Simulation summary

Ag2CdSiS4(100) surface in I-42m, 13.8 Å thick by HSE12 → calculated minimum direct energy gap 2.099 eV [experimental value: bulk Ag2CdSiS4 (Pmn21): band gap = 2.56 eV (powder, diffuse reflectance)]
ordered AlAs0.4Sb0.6 in R3m by evGW0@r²SCAN → calculated widest gap in the density of states around EF 1.400 eV, calculated occupied-unoccupied gap 1.400 eV
Sn2BiSbSe4S in Cm by PET-OMAD-S+D3(BJ) (machine-learned potential) → enthalpy of formation -0.4 eV per atom
Sr2CdO3 in Immm, neutral Cd-on-Sr antisite, 30-atom cell, from the pure elements by hybrid DFT (HSE06) → defect formation enthalpy ΔHf 3.5 eV
TiPd5Sb in P4/mmm, Pb substituting for Sb, 1 in 4 by HISS → density of states within about 0.4 eV of the Fermi energy 0.317 states/eV per atom
Mo4C3 in R3m, neutral Mo vacancy (site 3 of 4), 28-atom cell, Mo-rich by PET-OMAD-S (machine-learned potential) → defect formation enthalpy ΔHf 2.7 eV
AgCuAl2S4 in I-42m by PET-MAD-S 1.6+D3(BJ) (machine-learned potential) → B0 79 GPa
LiLa2FeO6 in R-3, Sc at the Fe position (Sc_Fe), 1 of 4 replaced by r²SCAN+rVV10 (remark: not the ground state) → total spin moment per cell 7 μ_B, largest local spin magnetic moment μ_spin 2.474 μ_B
ordered Sn0.5Ge0.25Si0.25(110) surface in I-42d, H-passivated thin film, t = 8.6 Å by hybrid DFT (HSE06) → calculated energy gap 1.5 eV
Mn2CoNi in I-4m2, Zn at the Mn position (Zn_Mn) (site 1 of 2), 1 of 16 replaced by optPBE-vdW (remark: doubtful) → density of states within about 0.4 eV of the Fermi energy 1.255 states/eV per atom, spin polarization near the Fermi level 6.65 %, total spin moment per cell 19.99 μ_B, largest local spin magnetic moment μ_spin 2.163 μ_B
Ca3SnSe4(110) surface in P4/mmm, 14.7 Å thick by HSE03 → ionization energy 4.0 eV
Ti5C3P2 in R-3m, neutral Ti-site vacancy (V_Ti) (site 3 of 3), 40-atom simulation cell by hybrid DFT (HSE06) → density of states within about 0.4 eV of the Fermi energy 0.315 states/eV per atom
fcc Ni(311) surface, 11.5 Å thick by DFT (r2SCAN) → magnetic moment per atom 0.7 μ_B/atom
V5MoFe2 in I4/mmm, Cr at the Mo position (Cr_Mo), 1 of 4 replaced by DFT (r2SCAN) → substitution energy 0.0 eV
Ti3Ru4Zn in R-3m, (11-20) surface, 10.7 Å film by hybrid DFT (HSE06) → density of states within about 0.2 eV of the Fermi energy 0.419 states/eV per atom
ZrPt6Cu in P4/mmm by DFT (r2SCAN) → density of states within about 0.4 eV of the Fermi energy 0.764 states/eV per atom